Simulation summary

compound; symmetry; system; theory; remark; result; observed
rock-salt SrTe; Fm-3m; -; PBE; doubtful: it includes the strain energy of another functional's geometry; enthalpy of formation -1.75 eV atom⁻¹; -
IrCoGeSi; P2₁; (001) slab, 9.6 Å film; r2SCAN; doubtful: it includes the strain energy of another functional's geometry; E_surf 1.46 J m⁻²; -
MgCd2SeTe2; Cm; (010) surface, 9.0 Å film; r2SCAN; -; electron affinity χ 3.67 eV; -
MgCdZn₃Se₅; Imm2; -; BLYP; -; harmonic mean of the directional hole effective masses 0.306 m_e; -
MnP-type nickel monosilicide; Pnma; (001) slab, 8.3 Å film; PBEsol; -; "average nearest-neighbor distance ⟨dNN⟩ 2.251 Å; slab thickness between the outermost nuclei 6.749 Å; minimum distance between any two atoms 2.213 Å"; -
rhombohedral antimony(III) iodide; -; -; r2SCAN+D3(BJ); -; mean atomic volume 41.6 Å^3/atom; volume 42.20 Å³/atom (diffraction)
IrRhZnGe; F4̄3m; (110) slab, 8.6 Å film; PET-OMat-S (machine-learned potential); -; E_surf 1.03 J m⁻²; -
CuPt-ordered In2PAs; R3m; (11-20) surface, 8.4 Å film; LDA; -; ionization potential 5.21 eV; -
Ba2ZrNbO6; P4/mmm; -; PBE; -; mean atomic volume 14.6 Å^3/atom; -
Li₂TaNbO₆; R3; Zn at the Li position (site 1 of 2), 1 in 8; PBEsol; -; "a 5.153 Å; lattice parameter c 13.82 Å; mean dopant–neighbour distance over the 6 closest atoms 2.162 Å; relative variation of the volume per atom 0.983 %"; -
Mg₃Cu₃As₄; P4̄3m; -; LDA; -; electronic DOS in a window of about ±0.4 eV centered on the Fermi energy 0.456 states/eV per atom; -
CuAl₇; P2/m; -; r2SCAN; -; electronic DOS in a window of about ±0.4 eV centered on the Fermi energy 0.362 states/eV per atom; -
KNbO₂S; P4mm; Cs at the K position, 1 in 6; PBE; -; "a 3.850 Å; lattice parameter c 6.572 Å; mean dopant–neighbour distance over the 8 closest atoms 3.151 Å; relative variation of the volume per atom 2.889 %"; -
rock-salt TiN; Fm-3m; (001) surface, 8.5 Å film; PBE; -; "average nearest-neighbor distance ⟨dNN⟩ 2.047 Å; slab thickness between the outermost nuclei 6.462 Å; minimum distance between any two atoms 1.974 Å"; -
FeC₂N₂Te₂; C2/m; two-dimensional crystal, 2 layers; rev-vdW-DF2; doubtful; theoretical Eg (direct) 0.840 eV; -
boron nitride (BN); Fmm2; two-dimensional crystal, 4 layers; r2SCAN; -; ionization potential 5.91 eV; -